Calculated properties

[DFT (r2SCAN)] NbPO5 in C2/c: V/N = 11.2 Å^3/atom [lab value: NbPO5 (P4/n): volume 11.97 Å³/atom (diffraction)]
[r2SCAN+rVV10] Ag2CuO(SeO3) in P-1: E_form = -0.52 eV atom⁻¹
[r2SCAN+U] orthorhombic KCuCl3 (potassium copper chloride) in No. 62: max. AM spin splitting = 0.07 eV, average AM spin splitting = 0.011 eV, E(lowest non-altermagnetic order) − E(lowest altermagnetic order) = 0.8 meV per magnetic atom
[DFT (r2SCAN)] orthorhombic NiInGe (nickel indium germanide) in No. 64: volumetric mass density = 8.03 g/cm³, decomposition energy ΔEd (compound minus competing phases) = 69 meV/atom, atomisation energy per atom = 3.76 eV atom⁻¹, total density of states (TDOS) at EF = 0.32 per eV per atom
[r2SCAN+rVV10] AgAs3 in I-42d, (101) surface: surface formation energy = 0.44 J/m^2
[r2SCAN+rVV10] KAuTe in P63/mmc: shear modulus μ = 18 GPa, tensile modulus = 47 GPa
[r2SCAN+U+rVV10] orthorhombic Li2CuO2 (lithium copper oxide) in No. 71: magnetic moment = 0.00 μB per atom [lab value: saturation moment per atom 0.198 μB (single crystal, in a saturating field, 1.45 K, pulsed-field magnetization to 60 T)]
[r2SCAN+rVV10] triclinic CdBr2Cl3 in No. 1: E_form = -0.72 eV atom⁻¹
[DFT (r2SCAN)] monoclinic Bi4TeS5 in No. 11: calculated Eg^dir = 1.53 eV
[r2SCAN+rVV10] rhombohedral GeV2O7 in No. 167: magnetic moment = 0.00 μB per atom
[r2SCAN+U] trigonal Cu2Ni2O5 (copper nickel oxide) in No. 164: V/N = 9.7 Å^3/atom
[DFT (r2SCAN)] hexagonal Cr3TaS8 (chromium tantalum sulfide) in No. 187: calculated bandgap = 0.00 eV
[DFT (r2SCAN)] MgS in P-43m: magnetic moment = 0.00 μB per atom
[DFT (r2SCAN)] cubic Fe-Co-Pd compound Fe2CoPd in No. 225, (110) surface plane: electron work function = 4.66 eV
[DFT (r2SCAN)] orthorhombic Nb10V14InSn7H2 in No. 65: volumetric mass density = 7.76 g/cm³, decomposition energy ΔEd (compound minus competing phases) = 56 meV/atom, atomisation energy per atom = 4.84 eV atom⁻¹, total density of states (TDOS) at EF = 0.54 per eV per atom
[DFT (r2SCAN)] TaIrSi in Pnma: bulk elastic modulus = 279 GPa